Compound; Symmetry; Case; Method; Remark; Result; expt.
CaCu4In8; C2/m; neutral Cu-on-In antisite (CuIn) (10-fold site), 26-atom supercell; LDA; -; electronic density of states near the Fermi level (within about 0.4 eV) 0.335 states/eV per atom; -
SrPt2As2 (010) surface; P2_1/c; film 6.7 angstroms in thickness; HSE06; -; electronic density of states near the Fermi level (within about 0.4 eV) 0.410 states/eV per atom; -
SrScCuTe3; P21/m; (010) surface, 10.5 Å film; optB88-vdW; -; valence band maximum below the vacuum level 4.6 eV; -
Hf2Pt2AlBi; I-42d; -; PET-MAD-S 1.6 (machine-learned potential); -; "elastic constant C44 49.72 GPa; highest Γ-point phonon frequency of the simulation cell 312.3 cm⁻¹; polycrystalline Poisson's ratio ν (Hill average) 0.335; longitudinal sound speed in the polycrystalline material 3.884 km s⁻¹; transverse acoustic velocity v_T in polycrystalline form 1.934 km s⁻¹; Debye temperature from elastic constants 233.7 K"; -
Au3Cu5; Cmmm; -; HSE12; -; electronic density of states near the Fermi level (within about 0.4 eV) 0.197 states/eV per atom; -
Zr3Co2Cu3; P-62m; -; MACE-MPA-0 (machine-learned potential); -; "elastic constant C44 52.75 GPa; polycrystalline Poisson's ratio ν (Hill average) 0.336; longitudinal sound speed in the polycrystalline material 5.140 km s⁻¹; transverse acoustic velocity v_T in polycrystalline form 2.553 km s⁻¹; Debye temperature from elastic constants 338.7 K"; -
Zn2Ge3O8; -; (100) slab, around 10 Å in thickness, indices relative to the ordered structure's axes, outermost Zn exchanged for Cu; r2SCAN; -; valence band maximum below the vacuum level 6.6 eV; -
CoNb3S6; P6_322; Sn dopant on a Nb site (SnNb) (site 1 of 2), 1 out of 12; PBEsol; -; electronic density of states near the Fermi level (within about 0.4 eV) 0.531 states/eV per atom; -
Ti3Se4; P6_3/m; Hf dopant on a Ti site (HfTi), 1 out of 12; GFN1-xTB (tight binding); -; electronic density of states near the Fermi level (within about 0.4 eV) 2.728 states/eV per atom; -
Fe2Al (001) surface; I4_1/amd; film 11.2 angstroms in thickness; PBEsol; -; "electronic density of states near the Fermi level (within about 0.2 eV) 0.801 states/eV per atom; spin polarization near E_F -47.66 %; largest atomic spin magnetic moment 2.299 Bohr magnetons"; -
NbRu2Ni; P4/mmm; Ti dopant on a Nb site (TiNb), 1 out of 8; PBEsol; -; electronic density of states near the Fermi level (within about 0.4 eV) 0.851 states/eV per atom; -
Cr5B2Ge; I4/mcm; neutral vacant B site (VB), 32-atom supercell; HSE06; -; electronic density of states near the Fermi level (within about 0.4 eV) 0.598 states/eV per atom; -
Hf3TiS4Se4; Pm; sheet, 2 layers; HSE06+D3; -; energy of cleavage 0.3 J/m²; -
W2PtPd3; -; (110) slab, around 9 Å in thickness, indices relative to the ordered structure's axes, outermost Pd exchanged for Cu; PBEsol; -; workfunction 5.0 eV; -
rock-salt CdS; Fm-3m; -; r2SCAN; -; volume 20 Å³ per atom; CdS (F-43m): volume 24.81 Å³/atom (diffraction)
Mg3Au2Ag2 (0001) surface; R-3m; film 6.7 angstroms in thickness; HISS; -; electronic density of states near the Fermi level (within about 0.2 eV) 0.291 states/eV per atom; -
B3N2As; R32; O dopant on a N site (ON) (site 2 of 2), 6.25% O substitution; r²SCAN+D3(BJ); -; "theoretical largest eigenvalue gap in the neighborhood of the Fermi level 1.284 eV; theoretical E_gap (HOMO-LUMO) 0.000 eV"; -
monoclinic zirconium oxide; -; Cd dopant on a Zr site (CdZr), 1 out of 8; r2SCAN; -; energy of substitution 11.4 eV; -
Ba4Ru3O10; Cmce; Fe dopant on a Ru site (FeRu) (site 1 of 2), 1 out of 6; HSE06; doubtful: it includes the strain energy of another functional's geometry; energy of substitution -0.8 eV; -
fcc metallic rhodium; -; Ni on a lattice site (NiRh), 1 out of 27; r²SCAN+rVV10; -; electronic density of states near the Fermi level (within about 0.4 eV) 1.378 states/eV per atom; -
SnFBr; P2_1/m; nanosheet, layer count 3; TPSS; -; electron affinity 2.1 eV; -
ordered LiBa0.5Sr0.5Sb (11-20) surface; P-3m1; film 9.7 angstroms in thickness; TASK; -; theoretical electronic band gap 2.2 eV; -
PtPd2Cu9; P4/mmm; neutral Cu vacancy (site 2 of 4), 48-atom cell; HSE06; -; electronic density of states near the Fermi level (within about 0.4 eV) 0.241 states/eV per atom; -
ordered Cd0.6Hg0.4S0.6Se0.4 (100) surface; C2; film 4.7 angstroms in thickness; HSEsol; -; valence band maximum below the vacuum level 6.4 eV; -
Pt3In2; P6_3/mmc; Sn dopant on an In site (SnIn) (site 1 of 3), 1 out of 16; AM05; doubtful: it includes the strain energy of another functional's geometry; energy of substitution 0.0 eV; -
V2Pt; I4/mmm; (101) surface, 12.9 Å film; HSE06; doubtful: it includes the strain energy of another functional's geometry; specific surface energy 2.5 J/m²; -
Mn3V9Si4; Pm-3m; -; PBEsol+DMFT; -; theoretical electronic band gap 0.0 eV; -
uranium arsenide (110) surface; Pm-3m; film 14.6 angstroms in thickness; r²SCAN+SOC; doubtful: it includes the strain energy of another functional's geometry; specific surface energy 0.9 J/m²; -
Fr4OCl2; I4/mmm; (100) surface, 11.6 Å film; HISS; doubtful: it includes the strain energy of another functional's geometry; specific surface energy 0.1 J/m²; -
TaPt5 (110) surface; C2/m; film 14.1 angstroms in thickness; PBEsol; -; electronic density of states near the Fermi level (within about 0.2 eV) 0.655 states/eV per atom; -
Cu3AgHg2Si2Se4Te4; C2; -; r2SCAN; -; "mean Cu–neighbor distance (4 nearest neighbors) 2.540 Å; mean Ag–neighbor distance (4 nearest neighbors) 2.682 Å"; -
Zr3Zn4In2; C2/m; -; PET-OMat-S (machine-learned potential); -; bulk modulus 95 GPa; -